Calculated properties

HSE06 predicts that LaYPdZn in Amm2 has a volume of 25.2 Å3/atom.
r2SCAN gives YMgLa2 in Fm-3m a volume of 33.3 Å3/atom.
SCAN+rVV10 gives aluminum selenide (Al2Se5) in C2/m a volume of 25.0 Å3/atom.
LDA gives Mg3SSe2 in Immm (+2% biaxial strain in the (001) plane) a volume of 19.7 Å3/atom.
r²SCAN+rVV10 predicts that PbGeSe2 in P4/nmm has a volume of 25.9 Å3/atom.
r2SCAN predicts that magnesium zinc oxide (Mg2ZnO3) in Cc (-2.4% biaxial strain in the (001) plane) has a volume of 11.4 Å3/atom.
MS-B86bl predicts that ruthenium silicide (Ru2Si) in Fm-3m has a volume of 14.5 Å3/atom.
r2SCAN gives ordered Cd0.5Hg0.5S in Cm a volume of 25.7 Å3/atom.
SevenNet-l3i5 (machine-learned potential) predicts that CoPtF6 in R-3 (-0.8% biaxial strain in the (10-10) plane) has a volume of 13.1 Å3/atom. As measured, unstrained CoPtF6 (R-3) has a volume of 12.46 Å³/atom (diffraction).
MACE-MPA-0 (machine-learned potential) gives the Fe-Pd-Cu compound FePd2Cu in P4/mmm (+0.75% uniaxial strain along [001]) a volume of 13.9 Å3/atom.
PBEsol gives Pb5Se3Te2 in Immm a volume of 30.4 Å3/atom.
LDA gives the Mn-Pt-Ga compound MnPt3Ga2 in P-3m1 (remark: not the ground state) a volume of 14.2 Å3/atom.
HSE06 predicts that lithium yttrium lutetium phosphide (Li6YLuP4) in C2/m has a volume of 15.7 Å3/atom.
HSE06+D3(BJ) predicts that Bi3SbSe2Te4 in R3m (-0.75% uniaxial strain along [1-100]) has a volume of 29.9 Å3/atom.
HSE06 gives Y2Zn4AlGa3 in C222 a volume of 18.3 Å3/atom.
HSE06 predicts that Pt2Co5NiGe4 in Fmm2 (remark: doubtful: the cell isn't fully relaxed) has a volume of 13.8 Å3/atom.